Fe2Ga in Cmmm (pressurized to 12 GPa) was studied in DFT (PBEsol), where its theoretical E_g equals 0.00 eV.
Zr4TiO10 in R-3m was studied in DFT (PBE), where its theoretical E_g equals 2.10 eV. In the lab, Zr0.8Ti0.2O2 (alloy, tetragonal, P42/nmc) shows a band gap of 3.68 eV (film, photocurrent spectroscopy).
HfMoSeTe3 in P3m1 (in the TiMoSeTe3 lattice) was studied in DFT (PBEsol), where its theoretical E_g equals 0.00 eV.
Within DFT (PBEsol), La2O3 in Pbcn is found to have a theoretical E_g of 3.90 eV. When La2O3 (P-3m1) is measured, the band gap is 6.0 eV.
MgZnO2 in R-3m (+3% uniaxial strain parallel to [11-20]) was studied in DFT (r2SCAN), where its theoretical E_g equals 2.83 eV. As measured, MgZnO2 (alloy, P63mc) has a band gap of 4.5 eV (film).
Within revTPSS, PbSnSTe in P4/mmm (pressurized to 2 GPa) is found to have a theoretical E_g of 0.00 eV.
Ga4PAs3 in Cm was studied in hybrid DFT (HSE06), where its theoretical E_g equals 1.58 eV. Experiment gives Ga4PAs3 (alloy, F-43m) a band gap of 1.72 eV (film, photoluminescence).
Within WC, zinc-blende cadmium sulfide in F-43m (-3% uniaxial strain parallel to [001]) is found to have a theoretical E_g of 0.90 eV. In experiments on unstrained CdS (sphalerite, F-43m), the band gap is 2.42 eV (298 K).
Hf2ZrTiO8 in P2 was studied in PBE+U, where its theoretical E_g equals 3.26 eV.
t-zirconia (+2% uniaxial strain parallel to [100]) was studied in DFT (PBE), where its theoretical E_g equals 3.97 eV. In the lab, unstrained ZrO2 (tetragonal, P42/nmc) shows a band gap of 5.8 eV.
Within DFT (r2SCAN), SbVTe4 in P-6m2 is found to have a theoretical E_g of 0.00 eV.
cubic Ag2O in Pn-3m (-1% biaxial strain in the (001) plane) was studied in hybrid DFT (HSE06), where its theoretical E_g equals 1.21 eV. Experiment gives unstrained Ag2O (Pn-3m) a band gap of 1.2 eV (approximate value).
Within r2SCAN+rVV10+SOC, SrNbSbS6 in P312 (-3% uniaxial strain parallel to [0001]) is found to have a theoretical E_g of 0.00 eV.
Within hybrid DFT (HSE06), HfZrO4 in R-3m is found to have a theoretical E_g of 5.11 eV.
Pb2SSe in P2/m ((010) biaxial strain, ε_∥ = +2%, ε_⊥ = 0) was studied in DFT (r2SCAN), where its theoretical E_g equals 0.56 eV. Experimentally, unstrained PbS0.5Se0.5 (alloy, Fm-3m) has a band gap of 0.33 eV (300 K).
Within GW (G₀W₀@PBE), 3C-silicon carbide in F-43m ((001) plane strained biaxially by -1%) is found to have a theoretical E_g of 2.14 eV. In experiments on unstrained SiC (3C, zincblende, F-43m), the band gap is 2.4 eV (298 K).
Within RPBE, W3MoO12 in I4mm (pressurized to 3 GPa) is found to have a theoretical E_g of 0.28 eV.
Within DFT-LDA, dimolybdenum nitride in I4_1/amd ((001) biaxial strain, ε_∥ = +2.4%, ε_⊥ = 0) is found to have a theoretical E_g of 0.00 eV. In experiments on unstrained Mo2N (phase not stated), the band gap is 0 eV (a metal, no gap).
Ir2PdNiGe4 in Pm was studied in rSCAN, where its theoretical E_g equals 0.00 eV.
SrZn2Ge2 in I4/mmm ((001) plane strained biaxially by +2%) was studied in DFT (PBE), where its theoretical E_g equals 0.00 eV. When unstrained SrZn2Ge2 (I4/mmm) is measured, the band gap is 0 eV (metallic, no gap).
Within hybrid DFT (HSE06), a sheet of PTeSbSe2 (on the lattice of PTeAsSe2) is found to have a theoretical E_g of 0.70 eV.
Within PBE0@PBE, Sn2SSe3 in P-3m1 ((0001) plane strained biaxially by +1.5%) is found to have a theoretical E_g of 1.66 eV.
cubic BaF2 in Fm-3m was studied in PBE+D3, where its theoretical E_g equals 6.65 eV. When BaF2 (Fm-3m) is measured, the band gap is 10.6 eV (probably a direct gap, at 298 K, by two-photon absorption).
Within TPSS, GaAlAsSb in Pmm2 is found to have a theoretical E_g of 0.26 eV.